Computed values

PET-OMat-S (machine-learned potential) run on SnSiO4 (Cmmm), +1.5% biaxial strain in the (001) plane finished: volume = 10.4 Å³/atom
MACE-MPA-0+D3(BJ) (machine-learned potential) run on WS₃ (tungsten trisulfide) (P4̄2₁m), P = 0.5 GPa finished: volume = 25.4 Å³/atom
SevenNet-0+D3(BJ) (machine-learned potential) run on H₁₂CuGeN₂O₆ (P1̄) (remark: doubtful: it relaxed to a cell whose proportions differ from the given one's by over 8%) finished: volume = 7.0 Å³/atom
GGA-PBEsol run on GeO2 (P63/mmc) finished: volume = 20.9 Å³/atom [measured: GeO2 (P42/mnm): volume = 9.23 Å³/atom (diffraction)]
GFN1-xTB (tight binding) run on AlGa₃In₂N₆ (P3m1) finished: volume = 14.2 Å³/atom
EAM (force field) run on Co (cobalt) (Fm3̄m), uniaxial strain ε = -1% along [110] finished: volume = 11.3 Å³/atom [measured: unstrained Co (Fm-3m): volume = 11.13 Å³/atom (diffraction)]
TPSS run on Ca2ZrPbO6 (P4/mmm) finished: volume = 14.6 Å³/atom
PET-OMAD-S+D3(BJ) (machine-learned potential) run on ordered Hf₀.₅Zr₀.₅SSe (P3̄m1), (0001) biaxial strain, ε = +2% finished: volume = 22.0 Å³/atom
GGA-PBEsol run on Co₆WTa (P6̄m2) finished: volume = 11.4 Å³/atom
rVV10 run on AgW (Cmmm), P = 2.5 GPa finished: volume = 16.9 Å³/atom
LAK run on SrHfO₃ (strontium hafnate) (Imma) finished: volume = 13.8 Å³/atom
PBE+U run on NaCr4AgO8 (Pmmn) finished: volume = 12.6 Å³/atom
PET-MAD-S 1.6 (machine-learned potential) run on ordered W₀.₅Mo₀.₅N (P3m1) finished: volume = 11.8 Å³/atom
PET-OMat-S (machine-learned potential) run on Sn₂NiCu₂Ag₃ (Pm), (001) biaxial strain, ε = -2.25% finished: volume = 16.5 Å³/atom
GGA-PBE run on ordered Sn₀.₂₅Si₀.₂₅Ge₀.₅ (Cm), (001) biaxial strain, ε = +1% finished: volume = 26.0 Å³/atom
optB88-vdW run on hexagonal Na3Sb (P63/mmc) finished: volume = 29.5 Å³/atom [measured: volume = 29.48 Å³/atom (diffraction)]
GGA-PBEsol run on KInSn (F-43m) finished: volume = 32.4 Å³/atom
GGA-PBE run on PbSnSe₂ (R3̄m), (101̄0) biaxial strain, ε = -3.6% finished: volume = 27.6 Å³/atom
GGA-PBEsol run on InAg₆Si (P4/mmm), (001) biaxial strain, ε = +1.5% finished: volume = 17.0 Å³/atom
GGA-PBE run on Zr₂N₂O (P2₁/m), initial symmetry P21/m finished: volume = 12.9 Å³/atom
MACE-MPA-0 (machine-learned potential) run on Zn₄Mg₃O₇ (R3m), 43% unlike-species pairs, R3m ordering finished: volume = 12.3 Å³/atom
MACE-MPA-0 (machine-learned potential) run on BePr3PSe4 (P-43m), at 3 GPa finished: volume = 26.8 Å³/atom
PBE+D3(BJ) run on WS₂ (tungsten disulfide) (P6₃/mmc), uniaxial strain ε = +1% along [112̄0] finished: volume = 17.5 Å³/atom [measured: unstrained WS2 (P63/mmc): volume = 17.68 Å³/atom (diffraction)]
GFN1-xTB (tight binding) run on Co8GeSi7 (R3) finished: volume = 11.6 Å³/atom